SnGe [Fmmm], +4.5% biaxial strain in the (001) plane by DFT-PBE → volume per atom 25 Å^3/atom
SnSiTe2F2 [Pmn21] by rev-vdW-DF2 → volume per atom 27 Å^3/atom
BaPbHfZrO6 [Pmmm], uniaxial [010] strain of +2%, laterally clamped by DFT-r2SCAN (remark: doubtful) → conduction-band effective mass 0.72 m_e
CoZn [P6/mmm], no spin by DFT-PBE → volume per atom 14 Å^3/atom
Ga2AlN3 [Cc], biaxially strained by -2% in the (001) plane by vdW-DF-cx → hole eff. mass (directional harmonic avg.) 0.494 m_e
Co3Pt2Cu2 [I4/mmm] by DFT-PBE → volumetric mass density 12.96 g cm⁻³, nearest-neighbor distance averaged over all atoms 2.541 Å, lattice constant a 2.687 Å, lattice parameter c 24.64 Å, average distance from the Cu site to its 12 nearest neighbors 2.641 Å
MgNiFe4O8 [R3m] by LAK (remark: not the ground state) → largest on-site spin moment 4.181 μ_B
α-SnSe [Pnma], uniaxially strained by +1% along [100] by DFT-HSE06 (remark: doubtful: the k-points may have missed a band edge, or a crossing of bands) → calculated electronic band gap 1.0 eV [expt.: unstrained SnSe (Pnma): band gap = 0.9 eV (approximate)]
AlGaAs2 [Cm] by SevenNet-l3i5 (machine-learned potential) → total-energy difference E − E(ordered Pm) -2.024 meV/atom
TaMoN2 [P-3m1] by MACE-MPA-0 (machine-learned potential) → enthalpy of formation -0.7 eV per atom
body-centered cubic Sr by optB88-vdW → near-Fermi-level density of states (DOS, window half-width ≈ 0.2 eV) 1.053 states/eV per atom, ⟨v_F⟩ 3.045 10⁵ m/s, shear modulus (VRH average) 6.92 GPa, VRH-averaged elastic modulus E 17.42 GPa, elastic stiffness c11 14.65 GPa, elastic stiffness c12 10.71 GPa [expt.: Sr (Fm-3m): Young's modulus = 15.7 GPa; Sr (α (A1), Fm-3m): shear modulus = 6.03 GPa (298 K)]
Mg2ZnO3 [P-3m1], biaxially strained by +1% in the (0001) plane by GW (G0W0 from PBEsol) → calculated electronic band gap 5.1 eV
Ho2Fe17C [C2/m] by DFT-PBE → volume per atom 13 Å^3/atom
Co3Ni11As4P3 [P-6] by DFT-PBE → magnetization M 0.0 μ_B/atom
MgZnHg6SeSTe6 [R3m], biaxially strained by -1.5% in the (0001) plane by PET-OMat-S+D3(BJ) (machine-learned potential) → strain energy 3.430 meV/atom, direction-averaged in-plane stress σ_ip (positive for tension) -1.181 GPa
InGaAlSb3 [Imm2], under +4.5% shear between [010] and [100] by DFT-PBE → strain energy 3.548 meV/atom, shear component of the stress tensor 0.796 GPa
Ge8SSe4Te3 [Pm], +3% uniaxial strain along [010] by DFT (LDA) → hole eff. mass (directional harmonic avg.) 0.386 m_e
SiGe [R-3m], biaxially strained by -0.75% in the (0001) plane by DFT-PBEsol → strain energy 1.523 meV/atom, direction-averaged in-plane stress σ_ip (positive for tension) -1.492 GPa
NaGaSSe [P3m1] by vdW-DF-cx → near-Fermi-level density of states (DOS, window half-width ≈ 0.2 eV) 0.578 states/eV per atom
Zr4NiP [P4/mcc] by DFT-PBE → lattice constant a 6.480 Å, lattice parameter c 5.306 Å
ZrTi2VSi4 [Pmmm] by DFT-r2SCAN → enthalpy of formation -0.4 eV per atom
NbN [I41md] by DFT-PBE → enthalpy of formation -1.1 eV per atom [expt.: NbN (phase not stated): formation enthalpy = -56.2 kcal/mol (298 K)]
NbVO4 [I41md], uniaxially strained by -4.5% along [001] by vdW-DF-cx → near-Fermi-level density of states (DOS, window half-width ≈ 0.4 eV) 0.416 states/eV per atom, spin polarisation in the vicinity of the Fermi level 42.57 %, largest on-site spin moment 1.325 μ_B
gray antimony (Sb), uniaxially strained by +0.5% along [11-20] by DFT-PBEsol → lattice constant a 4.311 Å, lattice parameter c 11.00 Å, volumetric mass density 6.831 g cm⁻³, nearest-neighbor distance averaged over all atoms 2.917 Å, minimum distance from Sb to its nearest neighbors 2.917 Å, longest Sb–neighbour distance in the first coordination sphere 3.289 Å [expt.: unstrained Sb (antimony, A7 (arsenic type), R-3m): density = 6.7 g/cm³; unstrained Sb (rhombohedral, R-3m): a = 4.31, c = 11.25 Å]
Al2PAs [Ima2] by DFT-r2SCAN → volumetric mass density 3.061 g cm⁻³, nearest-neighbor distance averaged over all atoms 2.397 Å, lattice constant a 7.887 Å, b lattice parameter 7.888 Å, lattice parameter c 11.15 Å
tetragonal YOCl [P4/nmm], biaxially strained by +4.5% in the (110) plane by PET-OMat-S+D3(BJ) (machine-learned potential) → volume per atom 18 Å^3/atom [expt.: unstrained YOCl (P4/nmm): volume = 16.75 Å³/atom (diffraction)]
HfZrTiN3 [P3m1], biaxially strained by +1.2% in the (0001) plane by DFT-r2SCAN → volume per atom 11 Å^3/atom
beta-InSe, biaxially strained by -0.8% in the (0001) plane by PBE+D3(BJ) → lattice constant a 4.001 Å, lattice parameter c 16.86 Å, volumetric mass density 5.508 g cm⁻³, nearest-neighbor distance averaged over all atoms 2.654 Å, minimum distance from Se to its nearest neighbors 2.654 Å, longest Se–neighbour distance in the first coordination sphere 2.654 Å [expt.: unstrained InSe (P63/mmc): a = 4, c = 16.62 Å (powder, X-ray diffraction); unstrained InSe (hexagonal, P63/mmc): density = 5.55 g/cm³]
TaNbN2 [Cm] by DFT-r2SCAN → calculated minimum direct band gap 0.915 eV
HfTiN [Cmmm], -3% biaxial strain in (010), no Poisson relaxation by DFT-PBE → nearest-neighbor distance averaged over all atoms 2.095 Å, minimum distance from N to its nearest neighbors 2.049 Å, longest N–neighbour distance in the first coordination sphere 2.200 Å
cubic BaTiO3, biaxially strained by +0.8% in the (001) plane by r2SCANh → calculated minimum direct band gap 3.020 eV [expt.: unstrained BaTiO3 (Pm-3m): band gap = 3.41 eV (thermal gap from high-temperature equilibrium conductivity (above 600 C), conductivity minimum vs PO2)]
BaCo2PAs [I4mm] by DFT-PBEsol → magnetization M 0.1 μ_B/atom